{"compound": "Ba3GeI2", "space_group": "C2/m", "method": "r²SCAN", "modulus of rigidity (G) [GPa]": 12, "Young's modulus [GPa]": 29}
{"compound": "La-Al compound LaAl3", "space_group": "Cmcm", "system": "(150) face", "method": "r²SCAN", "workfunction [eV]": 3.92}
{"compound": "Mg5Ni2ZnSb2Te4", "space_group": "R3m", "method": "r2SCAN+rVV10", "average volume per atom [A^3/atom]": 22.4}
{"compound": "palladium germanide (Pd8Ge)", "space_group": "I4/mmm", "method": "r²SCAN", "ΔHf [eV per atom]": -0.17}
{"compound": "PdSe", "space_group": "P42/mbc", "method": "r²SCAN", "magnetic moment per atom [μB per atom]": 0.00}
{"compound": "Ag6Al5Si6BO24", "space_group": "P1", "method": "r²SCAN", "remark": "no self-trapped carrier was found", "self-trapping energy of the electron polaron [eV]": 0.00}
{"compound": "strontium tantalum nitride (SrTa2N4)", "space_group": "Cmcm", "system": "(110) face", "method": "band alignment in G0W0 (on r2SCAN's bands)", "remark": "about 0.4 eV less on a face of like energy", "E_vac − E_VBM at the G0W0 level [eV]": 4.83, "EA (G0W0, most stable surface) [eV]": 3.81}
{"compound": "La2EuZnO5", "space_group": "I4/mcm", "method": "r²SCAN", "ΔHf [eV per atom]": -3.02}
{"compound": "magnesium cadmium zinc selenide (Mg2CdZn2Se5)", "space_group": "Imm2", "system": "(100) face", "method": "r²SCAN", "surface formation energy [J/m²]": 0.45}
{"compound": "LiHf2ZrRu2Ir3Al2Si", "space_group": "P3m1", "method": "r²SCAN", "ΔHf [eV per atom]": -0.95}
{"compound": "As4S5(10-1) slab", "space_group": "P21/m", "method": "r2SCAN+rVV10", "ionization potential (IP) [eV]": 6.19}
{"compound": "TiV2WO10", "space_group": "P21", "method": "r2SCAN+U", "magnetic moment per atom [μB per atom]": 0.00}
{"compound": "gallium oxide (GaO)", "space_group": "R-3m", "system": "(0001) face", "method": "band alignment in G0W0 (on r2SCAN's bands)", "E_vac − E_VBM at the G0W0 level [eV]": 7.50, "EA (G0W0, most stable surface) [eV]": 5.22}
{"compound": "YCuO3", "space_group": "P63cm", "method": "r2SCAN+U", "average volume per atom [A^3/atom]": 12.2}
{"compound": "CsZr9O6N6", "space_group": "P-62m", "method": "r²SCAN", "ΔHf [eV per atom]": -2.53}
{"compound": "Sc3Ge6SbTe12", "space_group": "P-1", "method": "r2SCAN+rVV10", "average volume per atom [A^3/atom]": 29.0}
{"compound": "Nb2N3", "space_group": "P-4m2", "method": "PBEsol", "ΔHf [eV per atom]": -1.09}
{"compound": "cerium copper zirconium oxide (Ce6Cu2ZrO16)", "space_group": "Fddd", "method": "r2SCAN+U", "modulus of rigidity (G) [GPa]": 69, "Young's modulus [GPa]": 180}
{"compound": "corundum-type Fe2O3", "method": "PBEsol", "remark": "the magnetic order is undecided", "magnetic moment per atom [μB per atom]": 0.00, "measured": "saturation moment per atom = 0.002 μB (α (hematite), in a saturating field, along perpendicular to [111], weak ferromagnetic moment of canted antiferromagnet)"}
{"compound": "TiTaFeCoAs2", "space_group": "Pmm2", "method": "r²SCAN", "computed VBM–CBM gap [eV]": 1.28}
{"compound": "Ni-Ir-Ga compound NiIr4Ga3", "space_group": "I4/mmm", "method": "r²SCAN", "theoretical density [g cm⁻³]": 15.91, "formation energy with respect to competing phases [meV/atom]": 4, "cohesive energy [eV per atom]": 5.53, "DOS(EF) [per eV per atom]": 0.26}
{"compound": "In3SbS2(101) slab", "space_group": "Pmn21", "method": "r2SCAN+rVV10", "surface formation energy [J/m²]": 0.44}
{"compound": "calcium copper silicide (Ca2CuSi3)", "space_group": "P6/mmm", "method": "r²SCAN", "ΔHf [eV per atom]": -0.56}
{"compound": "In2S3", "space_group": "I41/amd", "method": "HISS", "band gap calculated with HISS [eV]": 2.36, "measured": "band gap = 2.0 eV (beta, tetragonal, single crystal, optical absorption)"}